* In3Ir2Sc3 (#189), on the lattice of Ti3Ir2In3: HISS theoretical band gap 0.00 eV
* wurtzite InSb, +3.6% shear strain between [1-100] and [0001]: DFT (PBEsol) (remark: doubtful: the gap is so narrow that the bands may be crossed or inverted) theoretical band gap 0.02 eV; vs measured: unstrained InSb (F-43m): band gap = 0.16 eV
* Al6PdSc2 (#164), on the lattice of Y2PdAl6: HSE06 hybrid DFT theoretical band gap 0.00 eV
* IrLaNaSr2 (#123): HISS theoretical band gap 0.00 eV
* BrCl3I4Se4 (#1): HSE06+D3(BJ) theoretical band gap 1.68 eV
* As4Se3Te3 (Cm), -3% biaxial strain in the (100) plane, other dimensions held: M08-SO theoretical band gap 2.29 eV; vs measured: unstrained As2Se1.5Te1.5 (alloy, amorphous): optical gap = 0.94 eV (optical absorption edge)
* Sc2GaAlN4 (P4/mmm), at 7.5 GPa: HLE17 theoretical band gap 0.96 eV
* AlN2Sc (#12), -1.5% biaxial strain in the (100) plane: HSE06 hybrid DFT theoretical band gap 1.79 eV
* Cl4Li2Zn (#111): vdW-DF-cx theoretical band gap 4.59 eV
* Al3P2Sb (#119), +1% biaxial strain in the (001) plane: DFT (PBEsol) theoretical band gap 0.95 eV
* Al3CuPtTi (#25): r2SCAN meta-GGA theoretical band gap 0.00 eV
* ZnGeN2 (R-3m), +2% biaxial strain in the (10-10) plane, other dimensions held: HSE06 hybrid DFT theoretical band gap 1.86 eV; vs measured: unstrained ZnGeN2 (orthorhombic, Pna21): band gap = 3.3 eV